DFT results

According to hybrid DFT (HSE06), mu-phase Ta7Ni6 has a density of states within about 0.4 eV of the Fermi energy of 0.672 states/eV per atom.
At the HSEsol level, a Va_Ir⁰ center (12-fold site) in hafnium iridium silicide HfIr6Si4 (No. 187) (33-site supercell) shows a density of states within about 0.4 eV of the Fermi energy of 0.261 states/eV per atom.
According to hybrid DFT (HSE06), Cl substituting for C (site 1 of 2) in Ta4AlC3 (P63/mmc) (16.7% Cl) has a density of states within about 0.4 eV of the Fermi energy of 0.312 states/eV per atom.
At the HISS+SOC level, intermetallic Ag12AlSn3 (No. 123) (remark: doubtful) shows a density of states within about 0.4 eV of the Fermi energy of 0.227 states/eV per atom.
According to DFT (PBEsol), a C_i⁰ center in titanium hafnium niobium carbide TiHf4NbC6 (No. 156) (48-site supercell) has a density of states within about 0.4 eV of the Fermi energy of 0.218 states/eV per atom.
According to vdW-DF-cx, SrPt3 (R-3m) has a density of states within about 0.4 eV of the Fermi energy of 0.594 states/eV per atom.
At the DFT (LDA) level, a neutral O interstitial in Ca2Ir2GaSi (P4mm) (24-atom cell) shows a density of states within about 0.4 eV of the Fermi energy of 0.402 states/eV per atom.
According to hybrid DFT (HSE06), a Va_Mg⁰ center in magnesium copper oxide MgCuO2 (No. 67) (32-site supercell) has a density of states within about 0.4 eV of the Fermi energy of 0.164 states/eV per atom.
At the DFT (PBEsol) level, Pd2B (Pnnm) shows a density of states within about 0.4 eV of the Fermi energy of 0.264 states/eV per atom.
According to hybrid DFT (HSE06), a Sb_Bi center in barium scandium bismuth oxide Ba3ScBi2O9 (No. 164) (1/4 substitution) has a density of states within about 0.4 eV of the Fermi energy of 0.081 states/eV per atom.
According to DFT (r2SCAN), a Va_Co⁰ center in intermetallic Sc4RuCo (No. 97) (24-site supercell) has a density of states within about 0.4 eV of the Fermi energy of 1.010 states/eV per atom.
At the r2SCAN-L level, a Va_C⁰ center (site 5 of 5) in niobium tungsten vanadium carbide Nb3WVC5 (No. 160) (40-site supercell) shows a density of states within about 0.4 eV of the Fermi energy of 0.458 states/eV per atom.
At the r2SCAN+rVV10 level, ordered Hf0.5Zr0.5C (No. 156) shows a density of states within about 0.4 eV of the Fermi energy of 0.131 states/eV per atom.
At the r2SCAN+SOC level, a W_Ir⁰ center in intermetallic Nb6WIr (No. 38) (32-site supercell) shows a density of states within about 0.4 eV of the Fermi energy of 0.770 states/eV per atom.
At the r2SCAN-L level, a N_i⁰ center in Hf2Zr3C2N3 (No. 8) (30-site supercell) shows a density of states within about 0.4 eV of the Fermi energy of 0.254 states/eV per atom.
According to DFT (r2SCAN), Cu substituting for Ir in ZrIrRhIn (I-4m2) (1 in 8) has a density of states within about 0.4 eV of the Fermi energy of 0.362 states/eV per atom.
According to DFT (PBEsol), Se substituting for Te (site 3 of 6) in a sheet of SnSb3Te6 (1 in 12) has a density of states within about 0.4 eV of the Fermi energy of 0.368 states/eV per atom.
According to DFT (PBEsol), a Zn_Mg center in intermetallic SrMgCu2Ga2 (No. 12) (1/4 substitution) has a density of states within about 0.4 eV of the Fermi energy of 0.393 states/eV per atom.
According to DFT (PBEsol), a Si_Mg⁰ center (8-fold site) in strontium magnesium silicide Sr2Mg5Si3 (No. 99) (30-site supercell) has a density of states within about 0.4 eV of the Fermi energy of 0.313 states/eV per atom.
At the DFT (r2SCAN) level, AgZn2MnS4 (I-42m) shows a density of states within about 0.4 eV of the Fermi energy of 0.285 states/eV per atom, an electron spin polarization in an energy window around EF of 95.63 % and a highest spin moment of any atom of 3.975 μB.
According to DFT (PBEsol), a Pd_Cu center (site 2 of 2) in intermetallic Cu3Al (No. 139) (16.7% Pd doping) has a density of states within about 0.4 eV of the Fermi energy of 0.319 states/eV per atom.
At the DFT (r2SCAN) level, the calcium silver germanide CaAg2Ge2 (No. 69) shows a density of states within about 0.4 eV of the Fermi energy of 0.305 states/eV per atom.
At the DFT (r2SCAN) level, Sn substituting for Fe in L10 NiFe (P4/mmm) (1 in 16) shows a density of states within about 0.4 eV of the Fermi energy of 0.575 states/eV per atom, an electron spin polarization in an energy window around EF of -49.46 %, a net spin magnetic moment per cell of 51.57 μB and a highest spin moment of any atom of 2.918 μB.
At the HSE12s level, Sr6Y3CdAg5 (Pmc21) (middle pair) shows a density of states within about 0.4 eV of the Fermi energy of 0.765 states/eV per atom.
According to DFT (r2SCAN), intermetallic YIrInGa4 (No. 123) has a density of states within about 0.4 eV of the Fermi energy of 0.278 states/eV per atom.
At the hybrid DFT (HSE06) level, the hafnium selenide Hf2Se3 (No. 148) shows a density of states within about 0.4 eV of the Fermi energy of 0.303 states/eV per atom.
At the SOGGA level, the barium ruthenium oxide Ba2Ru7O18 (No. 2) shows a density of states within about 0.4 eV of the Fermi energy of 0.673 states/eV per atom, an electron spin polarization in an energy window around EF of -3.00 % and a highest spin moment of any atom of 0.748 μB.
According to optB86b-vdW, Ti substituting for V in VS (P-6m2) (1 in 18) has a density of states within about 0.4 eV of the Fermi energy of 0.732 states/eV per atom.
According to DFT (r2SCAN), an Al_Mg⁰ center (14-fold site) in intermetallic Mg4La5Al (No. 123) (40-site supercell) has a density of states within about 0.4 eV of the Fermi energy of 0.913 states/eV per atom.
According to r2SCAN+rVV10, lanthanum ferrite (No. 74) has a density of states within about 0.4 eV of the Fermi energy of 0.185 states/eV per atom, an electron spin polarization in an energy window around EF of -32.14 % and a highest spin moment of any atom of 4.035 μB. In experiments on LaFeO3 (Pnma), the ordered moment is 4 μB (for Fe, 290 K, neutron powder diffraction).
At the DFT (LDA) level, an As_Sn center (site 2 of 4) in ordered Sn0.4Ge0.3Si0.3 (No. 44) (12.5% As doping) (remark: doubtful: the average over energy may be far from the value at the Fermi level itself, and can even change the other way) shows a density of states within about 0.4 eV of the Fermi energy of 0.222 states/eV per atom.
At the r2SCAN+SOC level, a Ni_Pt center in calcium platinum germanide CaPtGe (No. 44) (1/8 substitution) shows a density of states within about 0.4 eV of the Fermi energy of 0.387 states/eV per atom.